[MACE-MPA-0 (a learned potential that was trained on PBE), at its own relaxed structure and not DFT's] Au2Lu (I4/mmm, tetragonal): volume = 20.2 Å³ per atom
[r2SCAN0] ferruccite (NaBF4): volume = 11.5 Å³ per atom; vs measured: volume = 12.11 Å³/atom (diffraction)
[B3LYP] B2 OsTi: volume = 15.0 Å³ per atom; vs measured: volume = 14.61 Å³/atom (diffraction)
[BLYP] rock-salt EuO: volume = 17.0 Å³ per atom; vs measured: volume = 17.01 Å³/atom (diffraction)
[optB88-vdW] CoB (Pnma, orthorhombic): volume = 7.8 Å³ per atom; vs measured: volume = 7.86 Å³/atom (diffraction)
[PBE+D3] Ag2Sc (I4/mmm, tetragonal): volume = 18.1 Å³ per atom
[vdW-DF2] GdPd (Cmcm): volume = 25.3 Å³ per atom; vs measured: volume = 22.41 Å³/atom (diffraction)
[DFT (PBEsol)] kotoite-type Ni3B2O6: volume = 8.9 Å³ per atom; vs measured: volume = 9.07 Å³/atom (diffraction)
[MACE-MPA-0 (a learned potential that was trained on PBE), at its own relaxed structure and not DFT's] Na2O2 (P-62m, hexagonal): volume = 13.3 Å³ per atom; vs measured: volume = 12.40 Å³/atom (diffraction)
[SCAN] rock-salt YS: volume = 21.1 Å³ per atom; vs measured: volume = 20.65 Å³/atom (diffraction)
[BEEF-vdW] Heusler Pd2LiGe: volume = 14.4 Å³ per atom
[LAK] Cs2AgVS4 (Fddd): volume = 32.3 Å³ per atom; vs measured: volume = 30.87 Å³/atom (diffraction)
[MS2] tetragonal Mn2B (I4/mcm): volume = 9.2 Å³ per atom; vs measured: volume = 9.29 Å³/atom (diffraction)
[rev-vdW-DF2] 1T-CrTe2 (P-3m1): volume = 25.3 Å³ per atom
[r2SCAN meta-GGA] Li2ZnSnSe4 (Pc): volume = 24.9 Å³ per atom; vs measured: volume = 24.45 Å³/atom (296 K, diffraction)
[LAK] smithsonite (ZnCO3): volume = 9.5 Å³ per atom; vs measured: volume = 9.39 Å³/atom (diffraction)
[LAK] BeAl6O10 (P21/c): volume = 8.7 Å³ per atom
[HSE06 hybrid DFT] zircon-type VLuO4: volume = 12.8 Å³ per atom; vs measured: volume = 12.80 Å³/atom (298 K, diffraction)
[RPBE] Ag2KPS4 (I-42m, tetragonal): volume = 25.0 Å³ per atom; vs measured: volume = 22.56 Å³/atom (diffraction)
[r2SCAN meta-GGA] beta-NaFeO2-type ZnGeN2: volume = 11.4 Å³ per atom; vs measured: volume = 11.40 Å³/atom (diffraction)
[DFT (PBE)] CuPbAsS3 (Pmn21, orthorhombic): volume = 23.9 Å³ per atom; vs measured: volume = 22.44 Å³/atom (diffraction)
[DFT (PBE)] hcp Mg (P63/mmc): volume = 22.9 Å³ per atom; vs measured: volume = 23.24 Å³/atom (diffraction)
[SCAN] B2 RuZr (Pm-3m, cubic): volume = 17.2 Å³ per atom; vs measured: volume = 17.21 Å³/atom (diffraction)
[r2SCAN meta-GGA] NiHoSb (F-43m, cubic): volume = 20.7 Å³ per atom; vs measured: volume = 20.46 Å³/atom (diffraction)
[r2SCAN+U] spinel Co3O4: volume = 9.4 Å³ per atom; vs measured: volume = 9.43 Å³/atom (301 K, diffraction)
[r2SCANh] orthorhombic MnEuO3: volume = 11.3 Å³ per atom; vs measured: volume = 11.67 Å³/atom (diffraction)
[vdW-DF2] delafossite CoPdO2 (R-3m): volume = 11.4 Å³ per atom
[PBE0] KInTe2O6 (Pnma, orthorhombic): volume = 16.7 Å³ per atom; vs measured: volume = 16.01 Å³/atom (298 K, diffraction)
[PBE0] tellurantimony (Sb2Te3): volume = 34.1 Å³ per atom; vs measured: volume = 31.97 Å³/atom (302 K, diffraction)
[DFT (PBEsol)] sillenite Bi12SiO20: volume = 15.5 Å³ per atom; vs measured: volume = 15.63 Å³/atom (diffraction)
[r2SCAN meta-GGA] AlNb4C3 MAX phase: volume = 13.0 Å³ per atom
[BLYP] NdB4 (P4/mbm, tetragonal): volume = 11.1 Å³ per atom; vs measured: volume = 10.56 Å³/atom (diffraction)